LiBGeO4 [I-4], -1.2% biaxial strain parallel to (001) by PBEsol → cell parameter a 4.456 Å, length of lattice vector c 6.984 Å, density ρ 3.697 g cm⁻³, nearest-neighbor distance averaged over all atoms 1.585 Å, shortest O–neighbor distance in the first coordination shell 1.474 Å, longest O bond length in the first coordination shell 1.474 Å; vs experiment: unstrained LiBGeO4 (I-4): a = 4.502, c = 6.901 Å (diffraction)
WMo2SnTe8, isolated sheet by PBE+D3(BJ) → cell parameter a 3.496 Å, cell parameter along the b axis 6.266 Å, nearest-neighbor distance averaged over all atoms 2.773 Å, height difference Δz between the highest and lowest atoms 11.28 Å, shortest Sn–neighbor distance in the first coordination shell 2.876 Å, longest Sn bond length in the first coordination shell 3.496 Å
Ta3VSe10 [Amm2], under 1.5 GPa by r²SCAN → cell parameter a 8.538 Å, cell parameter along the b axis 8.579 Å, length of lattice vector c 11.71 Å, density ρ 5.358 g cm⁻³, nearest-neighbor distance averaged over all atoms 2.356 Å, shortest Se–neighbor distance in the first coordination shell 2.266 Å
sodium yttrium bromide (Na3YBr6) [Fm-3m], under 2 GPa by r²SCAN → cell parameter a 10.82 Å, density ρ 3.340 g cm⁻³, nearest-neighbor distance averaged over all atoms 2.924 Å, shortest Y–neighbor distance in the first coordination shell 2.714 Å, longest Y bond length in the first coordination shell 2.714 Å, dilatation ΔV/V -8.083 %
In4P2AsSb [P-4m2], under 8 GPa by PBEsol → cell parameter a 4.158 Å, length of lattice vector c 11.71 Å, density ρ 5.887 g cm⁻³, nearest-neighbor distance averaged over all atoms 2.514 Å, shortest Sb–neighbor distance in the first coordination shell 2.673 Å, longest Sb bond length in the first coordination shell 2.673 Å
RuFeTe4 [P2/m], +2% uniaxial strain along [010] by LDA → cell parameter a 5.156 Å, cell parameter along the b axis 3.973 Å, length of lattice vector c 6.224 Å, density ρ 8.691 g cm⁻³, nearest-neighbor distance averaged over all atoms 2.529 Å, shortest Fe–neighbor distance in the first coordination shell 2.494 Å
coesite (SiO2) [C2/c] by PBEsol → cell parameter a 7.176 Å, cell parameter along the b axis 12.44 Å, length of lattice vector c 7.158 Å, density ρ 2.873 g cm⁻³, nearest-neighbor distance averaged over all atoms 1.618 Å, β (conventional cell) 119.6 °; vs experiment: a = 7.143, c = 12.36 Å (coesite, 296 K, monoclinic setting with gamma = 120 deg, X-ray diffraction, on the paper's own axes), density 2270 kg/m³, or 2.27 g/cm³ (α tridymite)
silver(II) oxide (AgO) [P42/mmc] by PBEsol → cell parameter a 3.227 Å, length of lattice vector c 5.477 Å, density ρ 7.214 g cm⁻³, nearest-neighbor distance averaged over all atoms 2.116 Å, shortest Ag–neighbor distance in the first coordination shell 2.116 Å, longest Ag bond length in the first coordination shell 2.116 Å; vs experiment: AgO (P21/c): density 7.483 g/cm³ (298 K)
hcp Co [P63/mmc] by PBEsol → cell parameter a 2.453 Å, length of lattice vector c 3.962 Å, density ρ 9.476 g cm⁻³, nearest-neighbor distance averaged over all atoms 2.435 Å; vs experiment: a = 2.5 Å, density 8.9 g/cm³ (α, hcp, 293 K)
VSnO4 [Cmmm], under 3 GPa by PBEsol → cell parameter a 6.468 Å, cell parameter along the b axis 6.496 Å, length of lattice vector c 3.091 Å, density ρ 5.976 g cm⁻³, nearest-neighbor distance averaged over all atoms 1.939 Å, mean bond length between the V site and its 6 nearest neighbours 1.935 Å
CdNi2S2O10 [Fddd] by PBE+U → cell parameter a 7.494 Å, cell parameter along the b axis 12.13 Å, length of lattice vector c 14.88 Å
CuPt-type In0.5Ga0.5P, +2% biaxial strain parallel to (0001) by PBE → cell parameter a 4.134 Å, length of lattice vector c 19.74 Å, density ρ 4.203 g cm⁻³, nearest-neighbor distance averaged over all atoms 2.451 Å, shortest Ga–neighbor distance in the first coordination shell 2.381 Å, longest Ga bond length in the first coordination shell 2.492 Å
AgCu2N [P4/mmm] by PBEsol → cell parameter a 3.726 Å, length of lattice vector c 4.340 Å, density ρ 6.862 g cm⁻³, nearest-neighbor distance averaged over all atoms 1.940 Å
tantalum pentoxide (Ta2O5) [Pmmn] by PBE → cell parameter a 3.870 Å, cell parameter along the b axis 13.13 Å, length of lattice vector c 3.905 Å, density ρ 7.398 g cm⁻³, nearest-neighbor distance averaged over all atoms 1.923 Å, longest Ta bond length in the first coordination shell 2.223 Å; vs experiment: Ta2O5 (β (orthorhombic)): density 8.18 g/cm³ (296 K)
Ag3Sb [Pmmn] by PBEsol → cell parameter a 4.813 Å, cell parameter along the b axis 5.902 Å, length of lattice vector c 5.246 Å, density ρ 9.926 g cm⁻³, nearest-neighbor distance averaged over all atoms 2.917 Å, minimum Ag–neighbor distance d_min 2.903 Å; vs experiment: a = 4.85, b = 5.99, c = 5.24 Å (diffraction, on the paper's own axes); Ag3Sb (dyscrasite): density 9.74 g/cm³ (given as specific gravity)
Ni2SSe [P-6m2], at 1.5 GPa by PBEsol → cell parameter a 3.513 Å, length of lattice vector c 5.100 Å, density ρ 6.959 g cm⁻³, nearest-neighbor distance averaged over all atoms 2.383 Å, shortest Se–neighbor distance in the first coordination shell 2.423 Å, longest Se bond length in the first coordination shell 2.423 Å
Nb3Fe2CoB [Fd-3m] by PBE → cell parameter a 11.55 Å
Sr2MgMoO6 [I4/m] by PBEsol → cell parameter a 5.532 Å, length of lattice vector c 7.948 Å, density ρ 5.345 g cm⁻³, nearest-neighbor distance averaged over all atoms 2.059 Å, shortest Mo–neighbor distance in the first coordination shell 1.911 Å, longest Mo bond length in the first coordination shell 1.917 Å; vs experiment: a = 5.571, c = 7.923 Å (298 K, neutron powder diffraction)
BaAl2TiO6 [P4/mmm], under 1.5 GPa by r²SCAN → cell parameter a 3.718 Å, length of lattice vector c 7.372 Å, density ρ 5.461 g cm⁻³, nearest-neighbor distance averaged over all atoms 1.976 Å, mean bond length between the Ti site and its 12 nearest neighbours 2.489 Å
CoNiB2 [P21/m], -0.8% axial strain in the [001] direction by PBEsol → cell parameter a 3.887 Å, cell parameter along the b axis 2.991 Å, length of lattice vector c 5.567 Å, density ρ 7.525 g cm⁻³, nearest-neighbor distance averaged over all atoms 1.935 Å, shortest Ni–neighbor distance in the first coordination shell 2.074 Å
Eu3Pr4Ir3 [P63mc] by PBE+U → cell parameter a 10.40 Å, length of lattice vector c 6.543 Å
PbMn3O7 [P21/m] by PBE+U → cell parameter a 6.411 Å, cell parameter along the b axis 3.867 Å, length of lattice vector c 10.54 Å, β (conventional cell) 98.10 °
Ti4MoC5 [R-3m], +1% uniaxial strain along [0001] by PBE → cell parameter a 3.054 Å, length of lattice vector c 38.12 Å, density ρ 5.623 g cm⁻³, nearest-neighbor distance averaged over all atoms 2.168 Å, shortest Mo–neighbor distance in the first coordination shell 2.179 Å, longest Mo bond length in the first coordination shell 2.179 Å
GeSi2C2Sn [Imm2], +1% axial strain in the [010] direction by PBEsol → cell parameter a 3.106 Å, cell parameter along the b axis 11.52 Å, length of lattice vector c 4.967 Å, density ρ 5.075 g cm⁻³, nearest-neighbor distance averaged over all atoms 2.048 Å, shortest Ge–neighbor distance in the first coordination shell 2.470 Å
TaFeP [Pnma] by PBE → cell parameter a 6.116 Å, cell parameter along the b axis 3.590 Å, length of lattice vector c 6.939 Å
LaAs3O8 [Cm] by PBEsol → cell parameter a 13.50 Å, cell parameter along the b axis 3.833 Å, length of lattice vector c 5.834 Å, density ρ 5.412 g cm⁻³, nearest-neighbor distance averaged over all atoms 1.837 Å, β (conventional cell) 91.81 °
ordered GaP0.2As0.8 [R3m], +1% biaxial strain parallel to (0001) by PBE → cell parameter a 4.071 Å, length of lattice vector c 49.13 Å, density ρ 4.798 g cm⁻³, nearest-neighbor distance averaged over all atoms 2.465 Å, shortest P–neighbor distance in the first coordination shell 2.390 Å, longest P bond length in the first coordination shell 2.462 Å
Pd3Ni3GeSi2 [Pm] by PBEsol → cell parameter a 6.210 Å, cell parameter along the b axis 3.385 Å, length of lattice vector c 6.234 Å, density ρ 9.045 g cm⁻³, nearest-neighbor distance averaged over all atoms 2.345 Å, β (conventional cell) 119.0 °
TiTa2NbC4 [P2/m], -1.6% axial strain in the [010] direction by PBE → cell parameter a 5.462 Å, cell parameter along the b axis 3.095 Å, length of lattice vector c 5.468 Å, density ρ 10.48 g cm⁻³, nearest-neighbor distance averaged over all atoms 2.207 Å, shortest C–neighbor distance in the first coordination shell 2.198 Å
scandium aluminate (ScAlO3) [R3c] by PBEsol → cell parameter a 5.073 Å, length of lattice vector c 13.20 Å, density ρ 4.062 g cm⁻³, nearest-neighbor distance averaged over all atoms 1.917 Å, shortest Sc–neighbor distance in the first coordination shell 2.055 Å, longest Sc bond length in the first coordination shell 2.186 Å; vs experiment: ScAlO3 (perovskite, Pnma): density 4.28 g/cm³
GeSiO4 [P63], -2% biaxial strain in the (0001) plane by PBE → cell parameter a 5.034 Å, length of lattice vector c 8.999 Å, density ρ 2.770 g cm⁻³, nearest-neighbor distance averaged over all atoms 1.644 Å, shortest O–neighbor distance in the first coordination shell 1.614 Å, longest O bond length in the first coordination shell 1.749 Å
Ag2GaAlTe4 [I-4] by LDA → cell parameter a 6.187 Å, length of lattice vector c 12.03 Å, density ρ 5.936 g cm⁻³, nearest-neighbor distance averaged over all atoms 2.633 Å